Simulation summary

monoclinic Au1 O3 P1 (space group P2<sub>1</sub>/c)
functional: r2SCAN
volume: 16 Å³ per atom

Ba2Ga6Sn9Sb2 (space group F-43m)
functional: r2SCAN+rVV10
volume: 32 Å³ per atom

triclinic Mo1 O40 Sn4 Ta1 Ti14 (space group P-1)
functional: r2SCAN
volume: 11 Å³ per atom

orthorhombic V<sub>9</sub>O<sub>23</sub> (vanadium oxide) (space group Pmmn)
functional: r2SCAN+U
volume: 15 Å³ per atom

Ir15Ga16 (space group R-3m)
functional: r2SCAN
volume: 14 Å³ per atom

tetragonal Pt-Tl-Pb compound PtTlPb (space group P4/nmm)
functional: r2SCAN+rVV10
volume: 25 Å³ per atom

monoclinic As7 Bi23 Mo1 Sb1 Te24 (space group Cm)
functional: r2SCAN+rVV10
volume: 34 Å³ per atom

tetragonal ReRuAlSi<sub>2</sub> (rhenium ruthenium aluminum silicide) (space group I4mm)
functional: r2SCAN
volume: 13 Å³ per atom

trigonal Co-Ni compound CoNi<sub>2</sub> (space group P-3m1)
functional: r2SCAN
volume: 11 Å³ per atom

hexagonal Co-Ta-Al compound Co<sub>2</sub>TaAl (space group P6<sub>3</sub>/mmc)
functional: r2SCAN
volume: 14 Å³ per atom

rhombohedral Ni<sub>3</sub>InSnSe<sub>2</sub> (nickel indium tin selenide) (space group R-3m)
functional: r2SCAN
volume: 17 Å³ per atom

Heusler Ni<sub>2</sub>TiGa (space group Fm-3m)
functional: r2SCAN
volume: 12 Å³ per atom
expt.: volume 12.71 Å³/atom (diffraction)

trigonal Ni<sub>27</sub>Au<sub>14</sub>Ge<sub>10</sub> (nickel gold germanide) (space group P-3)
functional: r2SCAN
volume: 13 Å³ per atom

tetragonal Ge2 O7 Sc2 (space group I-42d)
functional: r2SCAN
volume: 10 Å³ per atom

RbCa2Ta3O10 (space group P21/c)
functional: r2SCAN
volume: 14 Å³ per atom
expt.: RbCa2Ta3O10 (P4/mmm): volume 13.99 Å³/atom (diffraction)

triclinic O25 W8 (space group P1)
functional: r2SCAN
volume: 13 Å³ per atom

trigonal ScZrCdB<sub>3</sub> (scandium zirconium cadmium boride) (space group P-3m1)
functional: r2SCAN
volume: 13 Å³ per atom

Rb4Nb12O19 (space group I4/mmm)
functional: r2SCAN
volume: 14 Å³ per atom

CaCu2O4 (space group Ccce)
functional: r2SCAN
volume: 13 Å³ per atom

orthorhombic Ni-Zn compound Ni<sub>7</sub>Zn<sub>3</sub> (space group Cmmm)
functional: r2SCAN
volume: 11 Å³ per atom

cubic Li-Pd-In compound LiPdIn<sub>2</sub> (space group Fm-3m)
functional: r2SCAN+rVV10
volume: 17 Å³ per atom

orthorhombic BaCO<sub>3</sub>·H<sub>2</sub>O (space group Ama2)
functional: r2SCAN+rVV10
volume: 12 Å³ per atom

orthorhombic CoWTe<sub>4</sub> (cobalt tungsten telluride) (space group Pmn2<sub>1</sub>)
functional: r2SCAN
volume: 26 Å³ per atom

hexagonal B1 C6 Na1 (space group P-6)
functional: r2SCAN
volume: 11 Å³ per atom